orthorhombic barium indate [Ima2, #46], zinc substitutional on indium (Zn_In) (6-fold site), substituted fraction x = 1/8; r2SCAN+rVV10 (remark: doubtful: the moment doesn't fit the electron count, so bands are partly filled on this k-mesh); calculated widest gap in the density of states around EF 1.120 eV; calculated HOMO-LUMO energy gap ΔEHL 0.000 eV [observed: Ba2In2O5 (Ima2): optical gap = 2.94 eV (at an unstated temperature, by diffuse reflectance spectroscopy, on a polycrystal)]
HfPt3S2Se6 [Cm]; PBE0; calculated widest gap in the density of states around EF 1.244 eV; calculated HOMO-LUMO energy gap ΔEHL 1.244 eV